Computed values

- Hg2P2Se6 (space group No. 148): r²SCAN+rVV10 average volume per atom 25.5 Å³/atom [expt.: Hg2P2Se6 (C2/c): volume = 25.06 Å³/atom (diffraction)]
- Na2Se (space group No. 129), no spin: DFT (PBE) average volume per atom 25.1 Å³/atom [expt.: Na2Se (Fm-3m): volume = 26.31 Å³/atom (diffraction)]
- ZnMg3O3F2 (space group No. 156): r²SCAN+rVV10 average volume per atom 10.1 Å³/atom
- W2RuB2 (space group Immm): DFT (r2SCAN) average volume per atom 11.1 Å³/atom
- NaNiIO6 (space group P312): r²SCAN+U average volume per atom 12.2 Å³/atom
- P2O2Br8 (space group No. 2): r²SCAN+rVV10 average volume per atom 29.7 Å³/atom
- Cu2Cs7Cl11 (space group No. 25): r²SCAN+rVV10 average volume per atom 30.7 Å³/atom
- K4P2O7 (space group No. 162): DFT (r2SCAN) average volume per atom 15.6 Å³/atom
- TaCu2AgTe4 (space group No. 111): r²SCAN+D3 average volume per atom 27.6 Å³/atom
- Ga2Nb2Ti4Hf (space group No. 139): DFT (r2SCAN) average volume per atom 17.3 Å³/atom
- LiBH4 (space group No. 36): DFT (PBE) average volume per atom 8.8 Å³/atom
- Hf3La2N6 (space group No. 139): DFT (r2SCAN) average volume per atom 14.6 Å³/atom
- CdHg2S3 (space group No. 5): DFT (r2SCAN) average volume per atom 24.4 Å³/atom
- IrLiB (space group No. 70): DFT (PBE) average volume per atom 12.3 Å³/atom [expt.: volume = 12.21 Å³/atom (diffraction)]
- Dy2CoIrO6 (space group P21/c): DFT (r2SCAN) average volume per atom 10.9 Å³/atom
- Bi3AgTe3S2 (space group No. 160): DFT (PBE) average volume per atom 31.4 Å³/atom
- NaCl: DFT (r2SCAN) average volume per atom 22.0 Å³/atom [expt.: volume = 22.43 Å³/atom (diffraction)]
- Pt2IrSi (space group C2/m), no spin: DFT (r2SCAN) average volume per atom 14.4 Å³/atom
- La2GeBr2 (space group No. 166): r²SCAN+rVV10 average volume per atom 33.4 Å³/atom
- SrHgO2 (space group R-3m): r²SCAN+rVV10 average volume per atom 19.9 Å³/atom [expt.: SrHgO2 (P3221): volume = 20.14 Å³/atom (diffraction)]
- Au2RuTi2 (space group No. 139), no spin: DFT (r2SCAN) average volume per atom 15.9 Å³/atom
- FeNa3O4 (space group No. 4): DFT (PBE) average volume per atom 15.2 Å³/atom
- InYCa2S4 (space group No. 12): HSEsol average volume per atom 23.3 Å³/atom
- BeNi3 (space group No. 123): DFT (r2SCAN) average volume per atom 9.6 Å³/atom
- RbPt4Sn4 (space group I4/m), no spin: DFT (r2SCAN) average volume per atom 24.4 Å³/atom
- ZrCs2Se3 (space group No. 63): r²SCAN+rVV10 average volume per atom 36.8 Å³/atom
- Ir6Mn6Ta (space group No. 65): DFT (r2SCAN) average volume per atom 14.2 Å³/atom
- Sc3Ni6SiB2 (space group R-3m): DFT (r2SCAN) average volume per atom 12.0 Å³/atom
- IOF (space group No. 19): r²SCAN+rVV10 average volume per atom 17.9 Å³/atom
- Mg4Li4Ge3 (space group No. 164): DFT (r2SCAN) average volume per atom 17.8 Å³/atom
- Lu2O2Se (space group No. 164): DFT (r2SCAN) average volume per atom 16.2 Å³/atom
- Cs2HgFeC6N6 (space group No. 225): r²SCAN+rVV10 average volume per atom 19.5 Å³/atom